Within PBEsol, orthorhombic Mn3B4 (space group Immm, no. 71) is found to have a net magnetic moment of 0.28 μB per atom.

Li3NiCoMnO6 (space group C2) was studied in r²SCAN (remark: in its own antiferromagnetic order), where its net magnetic moment equals 0.00 μB per atom.

In the lab, CrBr3 (R-3) shows a saturation moment per atom of 0.769 μB (rhombohedral layered, single crystal, 2 K, SQUID magnetometry). Within r2SCAN+D3, CrBr3 (space group R-3) (remark: D3 may have made this false) is found to have a net magnetic moment of 0.75 μB per atom.

L12 Zr3Al was studied in HSE06+D3, where its net magnetic moment equals 0.00 μB per atom.

cubic titanium hydride was studied in HSE06, where its net magnetic moment equals 0.10 μB per atom.

GdAg2 (space group I4/mmm) was studied in revPBE (remark: in its own antiferromagnetic order), where its net magnetic moment equals 0.00 μB per atom.

Experimentally, SmFeO3 (Pnma) has a saturation moment per atom of 0.0082 μB (orthoferrite, in a saturating field, weak ferromagnetic moment of canted antiferromagnet). Within r2SCAN+rVV10, orthorhombic perovskite samarium orthoferrite (remark: in its own antiferromagnetic order; 4f moments left out) is found to have a net magnetic moment of 0.00 μB per atom.

Within r2SCAN0, orthorhombic yttrium orthoferrite (space group Pnma, no. 62) (remark: in its own antiferromagnetic order) is found to have a net magnetic moment of 0.00 μB per atom.